Simulation summary

Sn in No. 225
functional: PET-OMat-S (machine-learned potential)
mean atomic volume: 28.0 Å³/atom
experiment: Sn (I41/amd): volume 27.06 Å³/atom (298 K, diffraction)

NiFe in P4mm, -1% biaxial strain in the (001) plane
functional: EAM (force field)
mean atomic volume: 10.5 Å³/atom
experiment: unstrained NiFe (P4/mmm): volume 11.49 Å³/atom (diffraction)

ordered Hf<sub>0.25</sub>Zr<sub>0.75</sub>N in No. 12, +2.4% uniaxial strain along [010], other dimensions held
functional: LDA (VWN)
theoretical energy gap: 0.00 eV

CuCo<sub>2</sub>O<sub>4</sub> in No. 160, +1% uniaxial strain along [0001]
functional: MACE-MPA-0 (machine-learned potential)
energy relative to the unstrained structure: 0.530 meV atom⁻¹
tension-positive uniaxial stress: 1.703 GPa

Zn7S4Se3 in R3m
functional: Stillinger-Weber (force field)
mean atomic volume: 21.1 Å³/atom

Na3LiS4 in P3m1, -1% biaxial strain in the (0001) plane
functional: PBEsol+D3(BJ)
theoretical energy gap: 1.07 eV

Ga4AlP2As3 in R3m, -0.75% biaxial strain in the (0001) plane
functional: GFN1-xTB (tight binding)
mean atomic volume: 22.7 Å³/atom

TaTiW2 in Pmmm
functional: LDA (VWN)
D(E) averaged from about 0.2 eV below to about 0.2 eV above E<sub>F</sub>: 1.254 states/eV per atom
average v<sub>F</sub>: 4.415 10⁵ m/s

ReMoO6 in P4/mmm, +2% uniaxial strain along [100], other dimensions held
functional: r2SCAN
theoretical energy gap: 0.00 eV

Cs2CaV4O12 in P4/mmm
functional: r2SCAN
direction-averaged hole mass m<sub>h</sub> (harmonic mean): 2.763 m₀

Pd2GeSi in Pmn21
functional: PET-OMat-S (machine-learned potential)
E<sub>f</sub>: -0.48 eV/atom

Cs<sub>2</sub>PdBr<sub>4</sub> in No. 123
functional: RPBE
theoretical energy gap: 1.38 eV

Sr3Sn2O7 in I4/mmm
functional: PBE
mean atomic volume: 14.7 Å³/atom
experiment: Sr3Sn2O7 (Cmcm): volume 14.12 Å³/atom (diffraction)

TaNb<sub>2</sub>PO<sub>10</sub> in No. 6
functional: r2SCAN
mean atomic volume: 15.2 Å³/atom

WSeTe, 2D slab, +1.5% uniaxial strain along a shortest lattice vector
functional: PBEsol
remark: doubtful
E<sub>vac</sub> − E<sub>CBM</sub>: 3.94 eV

ordered In<sub>0.25</sub>Al<sub>0.75</sub>N in No. 187
functional: r2SCAN
electron band mass: 0.24 m₀